Calculated properties

| Compound | Space group | Case | Method | Remark | Result | experiment |
|---|---|---|---|---|---|---|
| Ca-Au-Zn compound Ca2Au3Zn6 | No. 189 | (10-10) slab, 13.2 Å thick layer | PBEsol | - | work function Φ 3.85 eV | - |
| Hf3Ta2Se10 (hafnium tantalum selenide) | No. 12 | two-dimensional structure, layer count 1 | r²SCAN+rVV10 | - | work function Φ 5.31 eV | - |
| Fe6ZrGe4 (iron zirconium germanide) | No. 166 | (0001) slab, 19.7 Å thick layer | r2SCAN | not the ground state | avg. NN distance rNN 2.534 angstrom; slab thickness d between the centres of the outermost atoms 19.15 angstrom; minimum interatomic distance 2.481 angstrom | - |
| YScCS | No. 160 | substitutional Zr impurity at the Y site, on 1 of 13 sublattice sites | PBEsol | - | substitutional energy -0.70 eV | - |
| Sc-Rh-Ga compound Sc5Rh6Ga | No. 71 | - | MACE-MPA-0 (machine-learned potential) | - | formation energy -1.00 eV per atom | - |
| Sr2Pd4P3 | I-4m2 | (100) surface, 6.3 Å film | HISS | doubtful: it includes the strain energy of another functional's geometry | specific surface energy 1.13 J/m2 | - |
| Pd-Au-Ag compound PdAuAg6 | No. 187 | neutral Au antisite on the Ag site (site 1 of 2), simulation box of 24 atoms | HSE06 | - | mean density of states in a window of roughly ±0.4 eV centred on EF 0.235 states/eV per atom | - |
| La2AgCu3As4 (lanthanum silver copper arsenide) | No. 115 | - | r2SCAN | - | a-axis lattice constant 4.423 angstrom; length of lattice vector c 9.873 angstrom | - |
| Pb3SnSe3Te | No. 99 | - | HISS | - | calculated energy gap 0.15 eV | - |
| ReTe2 (rhenium ditelluride) | - | neutral Te vacancy (site 2 of 4) in a sheet, simulation box of 36 atoms | HISS | doubtful | electron affinity 3.99 eV | - |
| ordered Li2RhAl0.5Ga0.5 | No. 115 | - | HSE06 | - | calculated energy gap 0.00 eV | - |
| ordered ZrAuAl0.25Ga0.75 | No. 215 | - | r2SCAN | - | Debye temperature from elastic wave velocities 296.9 K | - |
| Ta2VMoC2 (tantalum vanadium molybdenum carbide) | No. 156 | substitutional Zr impurity at the vanadium site, on 1 of 4 sublattice sites | r²SCAN+rVV10 | doubtful: the average over energy may be far from the value at the Fermi level itself, and can even change the other way | mean density of states in a window of roughly ±0.4 eV centred on EF 0.397 states/eV per atom | - |
| CuPtF6 (copper platinum fluoride) | No. 148 | substitutional Bi impurity at the Pt site, on 1 of 4 sublattice sites | r²SCAN+D3(BJ)-ATM | - | mean density of states in a window of roughly ±0.4 eV centred on EF 0.240 states/eV per atom; electron spin polarization in an energy window around EF -84.47 %; net spin magnetic moment per cell 5 μB; largest on-site spin moment 0.889 μB | - |
| ordered ZrS0.5Se1.5 | - | substitutional As impurity at the Se site (site 3 of 3) in a sheet, on 1 of 18 sublattice sites | r2SCAN | doubtful | work function Φ 6.19 eV | - |
| calciotantite (CaTa4O11) | - | substitutional Nb impurity at the Ta site (site 2 of 2), on 1 of 8 sublattice sites | MS-PBEl | - | calculated largest energy gap near the Fermi level 3.661 eV; calculated gap between the highest occupied and lowest unoccupied levels 3.661 eV | undoped CaTa4O11 (P6322): band gap = 4.4 eV (powder) |
| Eu-Hg compound EuHg3 | - | (0001) thin film, approx. thickness 8 Å, Y instead of the outermost Eu | r2SCAN | - | net magnetic moment μ 0.69 μB per atom | - |
| InGa3Al2N6 (indium gallium aluminum nitride) | No. 5 | (100) slab, 9.6 Å thick layer | HSE06 | - | electron affinity 3.72 eV | - |
| ordered Hf0.5Zr0.25Ti0.25S2 | No. 156 | neutral Hf vacancy (site 1 of 2), 36-atom supercell, elemental reference states | SevenNet-l3i5+D3(BJ) (machine-learned potential) | - | E_form 7.41 eV | - |
| ordered ScP0.5As0.5 | No. 166 | substitutional Se impurity at the P site, on 1 of 13 sublattice sites | LDA | - | mean density of states in a window of roughly ±0.4 eV centred on EF 0.163 states/eV per atom | - |
| SrNiSi3 (strontium nickel silicide) | No. 107 | (100) slab, 6.2 Å thick layer | MGGAC | doubtful | mean density of states in a window of roughly ±0.2 eV centred on EF 0.491 states/eV per atom | - |
| Zr-Ag-Al compound ZrAgAl | - | (100) thin film, slab thickness of about 11 Å | r2SCAN | - | mean density of states in a window of roughly ±0.2 eV centred on EF 0.705 states/eV per atom | - |
| MnMoP2 | P63/mmc | (11-20) surface, 6.4 Å film | r2SCAN | doubtful: the cell isn't fully relaxed | specific surface energy 1.89 J/m2 | - |
| Ag3PS4 (silver thiophosphate) | No. 31 | - | SOGGA | - | calculated largest energy gap near the Fermi level 1.017 eV; calculated gap between the highest occupied and lowest unoccupied levels 1.017 eV | band gap = 2.43 eV (powder, diffuse reflectance) |